First-principles data

Calculations on SrSe$_3$ (P$\bar{4}$2$_1$m) (on the lattice of SrS3) with r²SCAN yield a theoretical band gap of 1.17 eV.
Calculations on InSb (+2% uniaxial strain along [110], other dimensions held) with GGA-PBEsol (remark: without LO-TO splitting) yield a highest phonon wavenumber at q = 0 (without LO–TO splitting) of 170 cm⁻¹. Experiment gives unstrained InSb (zinc blende, F-43m) a highest zone-centre phonon of 180 cm⁻¹ (Raman spectroscopy).
Calculations on In$_2$GaP$_3$ (I$\bar{4}$m2) (at 8 GPa) with r²SCAN yield a V/N of 21.8 A^3/atom.
Calculations on BeMn$_3$Te$_4$ (P3m1) with r²SCAN (remark: not the ground state; without LO-TO splitting) yield a highest phonon wavenumber at q = 0 (without LO–TO splitting) of 446 cm⁻¹.
With rVV10, we obtain for VSeBr (P21/m) (at 4 GPa) (remark: doubtful: it relaxed to a cell whose proportions differ from the given one's by over 8%) a magnetization M of 0.04 μB/atom.
With MACE-MPA-0 (machine-learned potential), we obtain for MoMn4 (I4/m) (remark: without LO-TO splitting) a highest phonon wavenumber at q = 0 (without LO–TO splitting) of 197 cm⁻¹.
Calculations on CaCu$_2$ (Imma) with HSE06 yield a formation energy per atom of -0.10 eV/atom.
With PET-MAD-S 1.6 (machine-learned potential), we obtain for In$_4$GaN$_5$ (Immm) a V/N of 12.0 A^3/atom.
Calculations on Cd$_2$Zn$_3$S$_2$Te$_3$ (R3m) (+1.6% biaxial strain in the (0001) plane) with Stillinger-Weber (force field) yield a lowest optical phonon frequency at Γ (imaginary shown as negative) of 36.14 cm⁻¹.
Calculations on Ga$_2$Al$_3$P$_3$As$_2$ (Imm2) with GGA-PBEsol (remark: doubtful) yield an electron effective mass of 0.36 m_0.
With GGA-PBEsol, we obtain for BaSr$_2$Pb$_3$Se$_6$ (C2/m) an aggregate shear-wave velocity V$_S$ of 2.006 km s⁻¹ and a θ$_D$ from elastic constants of 213.7 K.
Calculations on TaNiCu$_4$ (F$\bar{4}$3m) with HSE06 yield an isotropic Poisson ratio (VRH) of 0.321, a longitudinal sound velocity v$_l$ (polycrystalline) of 5.021 km s⁻¹, an aggregate shear-wave velocity V$_S$ of 2.580 km s⁻¹ and a θ$_D$ from elastic constants of 370.7 K.